DFT (LDA) gives orthorhombic Mg$_3$Rh$_2$Ir (Cmmm) a volume of 14.3 Å³/atom.
DFT-r2SCAN predicts that tetragonal ordered Mg$_{0.25}$Cd$_{0.5}$Hg$_{0.25}$Te (P$\bar{4}$2m) (at 2 GPa) has a volume of 33.4 Å³/atom.
DFT-r2SCAN gives CaMg2Te3 (Cmcm) a volume of 34.3 Å³/atom.
PET-OMat-S (machine-learned potential) gives TaPtAl (F-43m) a volume of 18.6 Å³/atom.
DFT-PBEsol gives hexagonal SrZn$_2$Ga$_3$ (P6/mmm) a volume of 19.2 Å³/atom.
DFT-r2SCAN predicts that orthorhombic ordered MoGe$_{0.5}$Si$_{1.5}$ (Amm2) has a volume of 13.8 Å³/atom.
MACE-MPA-0 (machine-learned potential) gives orthorhombic In$_4$Sn$_3$Pb (C222) a volume of 28.1 Å³/atom.
DFT-PBEsol gives monoclinic ordered Cd$_{0.75}$Hg$_{0.25}$SbAs$_{0.5}$P$_{0.5}$ (Cm) a volume of 23.5 Å³/atom.
DFT-r2SCAN gives cubic OsPdBi (F$\bar{4}$3m) a volume of 20.2 Å³/atom.
DFT-HSE06 gives tetragonal ordered BeZn$_{0.5}$Hg$_{0.5}$S$_2$ (P$\bar{4}$2m) (-0.5% biaxial strain in the (001) plane) a volume of 18.1 Å³/atom.
MACE-MPA-0 (machine-learned potential) gives α-cristobalite SiO$_2$ (P4$_1$2$_1$2) a volume of 15.5 Å³/atom. Experimentally, it has a volume of 14.36 Å³/atom (301 K, diffraction).
DFT (LDA) gives tetragonal ordered Cd$_{0.25}$Zn$_{0.75}$Te (P$\bar{4}$m2) a volume of 28.5 Å³/atom.
r2SCAN+D3(BJ) predicts that O (Cmme) has a volume of 11.8 Å³/atom.
DFT-HSE06 predicts that monoclinic Bi$_2$S$_3$ (P2$_1$/m) (remark: doubtful: it relaxed to a cell whose proportions differ from the given one's by over 8%) has a volume of 29.7 Å³/atom. Measurements on Bi2S3 (Pnma) find a volume of 25.35 Å³/atom (diffraction).
DFT-r2SCAN gives InAl3P2Sb2 (R3m) (+0.5% biaxial strain in the (0001) plane) a volume of 26.3 Å³/atom.
DFT-PBEsol predicts that monoclinic Ga$_3$Al$_2$N$_4$P (Cm) has a volume of 12.4 Å³/atom.